First-principles data

Crystal; Space group; Case; Method; Remark; Result; observed
GeZnO2; P4mm, no. 99; P = 6 GPa; rev-vdW-DF2; -; "a 3.752 angstrom; lattice parameter c 3.600 angstrom; ρ_calc 5.569 g/cm^3; ⟨dNN⟩ 2.013 angstrom; average Ge-site bond length (4 nearest neighbors) 2.091 angstrom"; -
CoCs3Br5; I4/mcm, no. 140; biaxial ε∥ = -1%, (001) plane; DFT-PBE; -; relative change in the (001) interplanar spacing 0.972 %; -
PtSe2; -; two-dimensional structure, +1% in-plane biaxial strain; RPBE; -; electron affinity χ 4.3 eV; -
ZrB12; Fm-3m, no. 225; -; DFT-PBEsol; -; "a 7.371 angstrom; ρ_calc 3.665 g/cm^3; ⟨dNN⟩ 1.760 angstrom"; a = 7.388 Å (D2_f (UB12 type)), density 3.63 g/cm³ (D2f (UB12 type), X-ray density)
ScGe2SbTe5; P3m1, no. 156; -; DFT (LDA); -; mh* (harmonic average over directions) 0.141 m₀; -
CeO2; I41/amd; -; DFT-PBE; -; "G_VRH 21.87 GPa; Hill-averaged Young's modulus 61.85 GPa; energy relative to the fluorite phase 128.0 meV/atom"; "CeO2 (Fm-3m): Young's modulus 200 GPa (ceramic, 297 K); CeO2 (cubic fluorite, Fm-3m): shear modulus 82.7 GPa (ceramic, ultrasonic shear sound speed and XRD density)"
Ba2SbTaO6; R-3, no. 148; -; MACE-MPA-0 (machine-learned potential); without LO-TO splitting; ω_max(Γ) 724 cm^-1; -
Cu5In3O4; Cm, no. 8; -; DFT-PBEsol; doubtful; density of states within about 0.4 eV of the Fermi energy 0.204 states/eV per atom; -
ordered AlP0.8As0.2; Imm2, no. 44; -3% [100] uniaxial strain; PBE+D3(BJ); -; mh* (harmonic average over directions) 0.412 m₀; -
InGaS2; -; sheet; PW91; doubtful; ionization energy 6.5 eV; -
BiAuF4; Cmmm, no. 65; -; DFT (LDA); doubtful: it relaxed to a cell whose proportions differ from the given one's by over 8%; atomic volume 17 A^3/atom; -
CrFeAl2Ge2; P-4m2; +3% biaxial strain in the (100) plane; DFT-PBE; -; net spin moment 0.5 Bohr magnetons per atom; -
ZnCdMg6O8; P2/m, no. 10; -; vdW-DF-C09; -; atomic volume 10 A^3/atom; -
VZrSe4; P4/mmm, no. 123; -; DFT-PBEsol; -; atomic volume 21 A^3/atom; -
ZnCdTeSe; R3m, no. 160; +1.2% [1-100]/[0001] shear strain; DFT-PBEsol; -; "⟨dNN⟩ 2.536 angstrom; minimum first-shell coordination distance d_min of Te 2.629 angstrom; distance from Te to its farthest first-shell neighbor 2.803 angstrom"; -
Mo4NbTi; P2/m, no. 10; P = 1.5 GPa; DFT-r2SCAN; -; computed band-gap energy 0.0 eV; -
Hf8O13; R-3, no. 148; biaxial ε∥ = +1.6%, (10-10) plane; DFT (LDA); doubtful; average electron effective mass 0.49 m₀; -
SrPd2As2; I4/mmm; -; DFT-r2SCAN; -; "a 4.395 angstrom; lattice parameter c 10.32 angstrom; ρ_calc 7.502 g/cm^3; ⟨dNN⟩ 2.716 angstrom; minimum first-shell coordination distance d_min of As 2.554 angstrom; distance from As to its farthest first-shell neighbor 2.555 angstrom"; a = 4.383, c = 10.179 Å
CaCN2; R-3m, no. 166; -; SCAN; -; mh* (harmonic average over directions) 0.860 m₀; -
GdGa; Cmcm; -; PET-OMat-S (machine-learned potential); -; atomic volume 25 A^3/atom; -
ordered Mg0.5Cd0.5Se; R3m, no. 160; -; RPBE; -; atomic volume 29 A^3/atom; -
HgCdSSe; R3m, no. 160; -0.5% [0001] uniaxial strain; Stillinger-Weber (force field); without LO-TO splitting; ω_max(Γ) 345 cm^-1; -
ordered Cd0.5Hg0.5Te; P3m1, no. 156; -2% [11-20] uniaxial strain; PET-OMAD-S (machine-learned potential); without LO-TO splitting; ω_max(Γ) 145 cm^-1; -
CdCa2H6; I4/mmm, no. 139; -; DFT-PBEsol; -; lowest zone-center optical phonon frequency (negative if imaginary) -273.5 cm^-1; -
Ge3Si; P3m1; +3.6% shear strain between [1-100] and [0001]; PET-OMAD-S (machine-learned potential); -; "total energy per atom referenced to zero strain 3.526 meV/atom; shear stress 1.412 GPa"; -
Hf4TiCN4; R3m; -; MACE-MPA-0 (machine-learned potential); without LO-TO splitting; ω_max(Γ) 524 cm^-1; -
Ge2PBr; -; sheet; DFT (LDA); -; electron affinity χ 4.6 eV; -
GeSi7; P-4m2; -; DFT (LDA); without LO-TO splitting; ω_max(Γ) 511 cm^-1; -
Sc2Mg3N4; C2/c, no. 15; lattice fixed to that of Mg3Al2N4; RPBE; -; computed band-gap energy 2.6 eV; -
TiZrPb2O6; P4mm, no. 99; -3% [110] uniaxial strain; DFT-PBEsol; -; computed direct gap Eg,dir 2.235 eV; -
ZrHf2Sc; Pmm2, no. 25; -; PET-OMat-S (machine-learned potential); -; lowest zone-center optical phonon frequency (negative if imaginary) 82.70 cm^-1; -
NbMo3S7Se; P3m1; -; PBE+D3(BJ); -; "a 3.202 angstrom; lattice parameter c 24.15 angstrom; ρ_calc 5.300 g/cm^3; ⟨dNN⟩ 2.426 angstrom"; -